Compound; Space group; Functional; Remark; Result; measured
magnesium ferrite; Imma; RPBE; -; m_spin(Fe) 3.57 μ_B; MgFe2O4 (spinel, Fd-3m): ordered moment = 3.89 μB (for Fe, Fe3+ on tetrahedral A site, 14 mol% Mg on A sites, neutron diffraction)
ZrSe3; P21/m; revPBE; -; ε_inf 7.02; -
Ag2KSbS4; I-42m; HSE06; -; formation energy per atom -0.5 eV per atom; -
fluorite-type mercuric fluoride; -; HSEsol; -; formation energy per atom -1.5 eV per atom; formation enthalpy = -422.6 kJ/mol (cubic, 298 K)
terbium phosphate; I4_1/amd; HSEsol; 4f levels left out; calculated direct band gap 8.04 eV; -
NdAlO3; R-3c; BLYP; of the electrons alone, at long wavelengths; "refractive index 2.10; birefringence 0.0304"; -
AlNdGe; I4_1md; r2SCANh; -; Debye characteristic temperature 369 K; -
NaInTe2; I4/mcm; HSE06, corrected for spin-orbit coupling; -; calculated band gap 1.3 eV; -
Al5Co2; P6_3/mmc; r2SCAN0; -; average volume per atom 13 Å³ per atom; volume = 13.67 Å³/atom (diffraction)
barium manganese fluoride; Cmc2_1; optB88-vdW; -; "polycrystalline shear modulus G 21.3 GPa; aggregate Young's modulus 56.6 GPa; ν_iso 0.329; elastic tensor component C11 135 GPa; elastic tensor component C12 42.4 GPa; elastic tensor component C13 58.8 GPa"; -
OsO4; C2/c; r2SCAN0; -; average volume per atom 16 Å³ per atom; OsO4 (C2): volume = 16.43 Å³/atom (diffraction)
Cs2AgBiBr6; Fm-3m; r2SCAN+rVV10; -; compression modulus 28 GPa; bulk modulus = 27.3 GPa
samarium niobate; C2/c; r2SCAN+D3; 4f levels left out; calculated band gap 4.2 eV; band gap = 4.95 eV (monoclinic fergusonite, powder, UV-vis diffuse reflectance)
Rb2CO3; P21/c; HSE06+D3; -; formation energy per atom -1.9 eV per atom; formation enthalpy = -269.6 kcal/mol (298 K)
rhombohedral bismuth selenide; -; vdW-DF3-opt2; -; "polycrystalline shear modulus G 22.8 GPa; aggregate Young's modulus 56.9 GPa; ν_iso 0.247; elastic tensor component C11 84.1 GPa; elastic tensor component C12 23.5 GPa; elastic tensor component C13 24.1 GPa"; Bi2Se3 (R-3m): Young's modulus = 110.2 GPa (Se-deficient, Bi-rich, c-axis-oriented film on InP(111), nanoindentation)
phenakite (beryllium silicate); -; rev-vdW-DF2; -; "polycrystalline shear modulus G 95.6 GPa; aggregate Young's modulus 244 GPa; ν_iso 0.274; elastic tensor component C11 312 GPa; elastic tensor component C12 135 GPa; elastic tensor component C13 86.3 GPa"; shear modulus = 98.9 GPa (isotropic average of measured elastic constants), C11 = 341.9 GPa, C12 = 148 GPa (phenacite, single crystal, 298 K), C13 = 136 GPa